First-principles data

| crystal | space group | functional | cell volume per atom [Å³ per atom] | expt. |
|---|---|---|---|---|
| AcF3 | Pmmn | r²SCAN | 13.7 | - |
| Ge3IrLa | I4mm | r²SCAN | 20.0 | - |
| CNTi2 | C2/m | r²SCAN | 9.8 | - |
| Pb(OH)2 | Fdd2 | r2SCAN+rVV10 | 12.5 | - |
| Br6Cl3CsPd2 | P-6m2 | r2SCAN+rVV10 | 36.2 | - |
| B3MoSc | Cmcm | r²SCAN | 9.9 | - |
| B2C2Yb | P4/mbm | r²SCAN | 10.2 | - |
| M'-ErO4Ta | - | r²SCAN | 12.0 | volume 12.17 Å³/atom (diffraction) |
| CsF6Pa | R-3 | r2SCAN+rVV10 | 18.2 | - |
| CuH6LiSr2 | Fm-3m | r2SCAN+rVV10 | 10.6 | - |
| Li2O3Pd | C2/m | r²SCAN | 9.0 | - |
| Zr2CdN | P63/mmc | r²SCAN | 17.6 | - |
| B2F7Rb | Pc | r2SCAN+rVV10 | 14.0 | - |
| BaHISe | P63mc | r2SCAN+rVV10 | 34.7 | - |
| Ge4Te3I2 | P-3m1 | r2SCAN+D4 | 29.5 | - |
| CaLu2O4 | Pnma | r²SCAN | 13.1 | volume 13.29 Å³/atom (diffraction) |
| Cl8N4P4 | I-42m | r2SCAN+D4 | 25.5 | Cl8N4P4 (Pnma): volume 22.48 Å³/atom (120 K, diffraction) |
| BeLiSi | P63/mmc | r²SCAN | 12.6 | - |
| BrCsORb2 | P4/mmm | r2SCAN+rVV10 | 33.8 | - |
| BBaBiS4 | C2/m | r²SCAN | 25.6 | volume 24.76 Å³/atom (293 K, diffraction) |
| MgAg8Sb | P4/m | r²SCAN | 18.1 | - |
| GaScZn | P63mc | r2SCAN+rVV10 | 17.2 | - |
| MoO3·H2O | P-1 | r2SCAN+D4 | 11.0 | - |
| Ag3BCs2H4 | R3m | r2SCAN+rVV10 | 23.1 | - |
| IIrTe | P21/m | optB88-vdW | 28.4 | - |
| S3Sb2 | P21/m | r2SCAN+rVV10 | 24.7 | S3Sb2 (Pnma): volume 24.25 Å³/atom (173 K, diffraction) |
| La7Th8Al5 | P4/m | r²SCAN | 29.7 | - |
| Ca2O5W | P21/c | r²SCAN | 12.4 | - |
| AgO4Tc | Pmn21 | GGA-PBEsol | 15.1 | AgO4Tc (I41/a): volume 13.84 Å³/atom (100 K, diffraction) |
| CaGaN | P4/nmm | r2SCAN+rVV10 | 15.7 | volume 16.05 Å³/atom (diffraction) |
| chalcostibite CuS2Sb | - | r2SCAN+D4 | 20.6 | volume 20.70 Å³/atom (diffraction) |
| pyrite-type PtSb2 | - | r²SCAN | 22.9 | volume 22.28 Å³/atom (diffraction) |